Task: estimate the PBE+D3 result for SrSeO4 in P21/c.
Answer: calculated least direct gap 3.74 eV

Task: estimate the r²SCANh result for CaZn2N2 in No. 164 (using the r²SCAN-relaxed structure).
Answer: calculated band gap 1.79 eV
Experiment gives it a band gap of 1.9 eV (crystalline CaZn2N2, powder, 300 K, optical absorption).